Calculated properties

crystal; symmetry; case; method; remark; computed band gap [eV]; measured
CuGa2S4; I-4; -; HSE06 hybrid DFT; doubtful: the run may have ended in a false, metastable or unconverged electronic or spin state; 0.00; -
BeCd3S2Se2; R3m; -; BEEF-vdW; -; 0.81; -
BaCd3Se4; P6_3/mmc; same cell size and shape as BaCa3Se4; PBE0; -; 1.81; -
ordered Sr2ZnSb0.5As0.5Bi; Cm; -; GGA-PBEsol; doubtful: the gap is so narrow that the bands may be crossed or inverted; 0.07; -
LaGa3O6; Pc; -; DSH; -; 4.96; -
ScPt2Pd; P4/mmm; -; HSEsol; -; 0.00; -
ZnSe; I4/m; -; AM05; -; 1.32; ZnSe (F-43m): band gap 2.6 eV (0 K)
KCuSe; P6_3/mmc; -; HSE12; -; 1.69; -
barytocalcite Ba0.5Ca0.5CO3; -; -; DFT-LDA; -; 4.60; -
YCuAl; P-62m; -; HSE06 hybrid DFT; -; 0.00; -
10H-SiC; P3m1; at 4 GPa; HSE06 hybrid DFT; -; 2.93; SiC (8-layer polytype, P63mc) at ambient pressure: band gap 2.8 eV (optical)
Ta2NbCN2; Pm; -; HSE03+SOC; -; 0.00; -
AlBP2; P3m1; uniaxial [1-100] strain of +1.5%; PBE0-1/3; -; 2.32; -
CaPt3Al2; P6/mmm; -; r²SCAN+rVV10; -; 0.00; -
W2Co; I4/mcm; -; WC; -; 0.00; -
HfSi2GeO8; Cmm2; at 3 GPa; SCAN; -; 3.40; -
CaMg3Au4; P4/mmm; -; GGA-PBEsol; -; 0.00; -
Y2ZrN3; P-3m1; at 8 GPa; PBEsol+SOC; -; 0.00; -
V2CSb; P6_3/mmc; -; r2SCAN meta-GGA; -; 0.00; -
Tl2Ag2SeTe; P-6m2; -; HSE06 hybrid DFT; -; 0.32; -
ZrGeO4; Cmmm; -1.5% equibiaxial strain in (010); HSE06 hybrid DFT; -; 3.26; -
β-cristobalite SiO2; I-42d; under uniaxial strain of +3% in the [100] direction, other dimensions fixed; HSE06 hybrid DFT; -; 7.41; unstrained SiO2 (phase not stated): band gap 9.0 eV (300 K)
YTlSe2; R-3m; -; PBEsol+SOC; -; 0.91; -
Ba2BeN2; I4/mmm; -; revTPSS; -; 0.78; -